First-principles data

| Compound | Symmetry | Case | Functional | Remark | Result | lab value |
|---|---|---|---|---|---|---|
| cubic Ir3Ru | Pm-3m, cubic | - | PBEsol | - | density of states within about 0.2 eV of the Fermi energy 0.906 states/eV per atom; direction-averaged Drude plasma frequency 10.09 eV; orientationally averaged ρλ figure of merit 3.918 10⁻¹⁶ Ω m² | - |
| monoclinic Lu4S4TeSe | C2/m, monoclinic | - | HSE06 | - | theoretical band gap 2.55 eV | - |
| orthorhombic LaCuPdAu | Pmmm, orthorhombic | - | TPSS | - | E_f -0.29 eV per atom | - |
| orthorhombic Cu2CdSiS4 | Pmn21, orthorhombic | uniaxial [010] strain of +1.5%, laterally clamped | r²SCAN | - | minimum optical phonon frequency ω_min at the Γ point (imaginary modes negative) 52.78 cm-1; one-third of the trace of the high-frequency dielectric tensor 6.706; zero-frequency electronic refractive index (directional average) 2.590 | - |
| monoclinic InAl4BiSb4 | Cm, monoclinic | - | r²SCAN | - | minimum optical phonon frequency ω_min at the Γ point (imaginary modes negative) 44.20 cm-1 | - |
| gamma-P3N5 | - | - | PBEsol on HSE06 bands+SOC | doubtful | directionally averaged electron mobility at 300 K 45.29 cm²/(V s); longitudinal electron mobility (parallel to stress, 300 K) 57.95 cm²/(V s); mean transverse electron mobility (⊥ to the loading axis, 300 K) 38.97 cm²/(V s); Tr(μ_h)/3 at T = 300 K 33.74 cm²/(V s); mean transverse hole mobility μ_h (⊥ loading axis, T = 300 K) 43.72 cm²/(V s) | - |
| NaCa2AsO | P4/mmm | - | SOGGA | - | E_f -1.64 eV per atom | - |
| trigonal Al6P5As | P3m1, trigonal | under an applied pressure of 0.5 GPa | HSE03 | - | theoretical lowest direct bandgap 2.822 eV | - |
| Ag2GeS3 | Cc | +1% biaxial strain in the (010) plane, other dimensions held | r²SCAN | without LO-TO splitting | top zone-centre optical mode 407 cm-1 | - |
| monoclinic Ba2MnH7 | Cm, monoclinic | - | HISS+SOC | - | minimum optical phonon frequency ω_min at the Γ point (imaginary modes negative) 58.32 cm-1 | - |
| Co2NiCdN | P4/mmm | on the lattice of Co2NiZnN | WC | - | density of states within about 0.2 eV of the Fermi energy 0.957 states/eV per atom; near-E_F spin polarization -26.67 %; largest single-site spin moment (m_max) 0.761 μB | - |
| rhombohedral SrZn2Ga | R-3m, rhombohedral | - | HSE06 | - | density of states within about 0.2 eV of the Fermi energy 0.441 states/eV per atom; average Fermi velocity 7.007 10⁵ m/s; arithmetic mean of the Voigt and Reuss shear moduli 20.44 GPa; modulus of elasticity (Hill average) 52.53 GPa; Poisson's ratio (Voigt–Reuss–Hill average) 0.285; aggregate compressional wave velocity V_P 3.666 km s⁻¹ | - |
| hexagonal Ti2ZnAl3 | P63/mmc, hexagonal | same cell size and shape as Sc2ZnAl3 | PBEsol+DMFT | - | largest local d moment surviving at long times in the paramagnet 0.351 μB; largest instantaneous d-shell moment m_inst 1.709 μB; mass enhancement factor 1.325 | - |
| SnSe2 | Pbcn | - | vdW-DF3-opt2 | - | volume 26.8 A^3/atom | SnSe2 (P-3m1): volume = 25.64 Å³/atom (diffraction) |
| MoO3-II | - | +4.5% isotropic strain within the (001) plane | r2SCAN+rVV10 | - | volume 12.7 A^3/atom | unstrained MoO3 (Pnma): volume = 12.69 Å³/atom (diffraction) |
| Be2Cu | Fd-3m | - | r²SCAN | - | unit-cell parameter a 5.962 Å; density ρ 5.113 g/cm3; average nearest-neighbor distance ⟨d_NN⟩ 2.229 Å | a = 5.95 Å (Cu2Mg type (C15)) |